Simulation summary

With r2SCAN+rVV10, we obtain for CoP2 (P21/c) an a of 5.508 angstrom, a b lattice parameter of 5.513 angstrom, a unit-cell parameter c of 5.576 angstrom and a lattice parameter β of 114.43 °. As measured, it has a = 5.55, b = 5.54, c = 5.61 Å (powder, on the paper's own axes).

Calculations on BaNd2CuO5 (P4/mbm, tetragonal) with BLYP yield an a of 6.853 angstrom and a unit-cell parameter c of 5.952 angstrom. As measured, it has a = 6.703, c = 5.819 Å.

Calculations on orthorhombic barium orthosilicate (Pnma, orthorhombic) with r²SCAN yield an a of 7.551 angstrom, a b lattice parameter of 5.819 angstrom and a unit-cell parameter c of 10.277 angstrom. In the lab, it shows a = 7.513, b = 5.772, c = 10.225 Å (diffraction, on the paper's own axes).

With GGA-PBEsol, we obtain for Ni3Sn-type LaAl3 (P63/mmc) an a of 6.610 angstrom and a unit-cell parameter c of 4.585 angstrom. Measurements on it find a = 6.667, c = 4.616 Å (hexagonal, precipitate in Ti alloy).

Calculations on α-yttrium with r2SCAN+rVV10 yield an a of 3.626 angstrom and a unit-cell parameter c of 5.850 angstrom. Measurements on it find a = 3.65, c = 5.73 Å (hexagonal).

With HSE, we obtain for Pt5Se4 (P21/c, monoclinic) an a of 6.581 angstrom, a b lattice parameter of 4.643 angstrom, a unit-cell parameter c of 11.150 angstrom and a lattice parameter β of 102.02 °. Measurements on Pt5Se4 (P21/c) find a = 6.577, b = 4.61, c = 11.122 Å (X-ray diffraction, on the paper's own axes).

Calculations on pentaniobium trisilicide (Nb5Si3) (I4/mcm, tetragonal) with revPBE+D3 yield an a of 6.491 angstrom and a unit-cell parameter c of 11.691 angstrom. In the lab, it shows a = 6.57, c = 11.884 Å (α, tetragonal, Cr5B3 type).

With DFT-LDA, we obtain for atokite (Pd3Sn) an a of 3.938 angstrom. As measured, it has a = 3.97 Å (cubic (fcc)).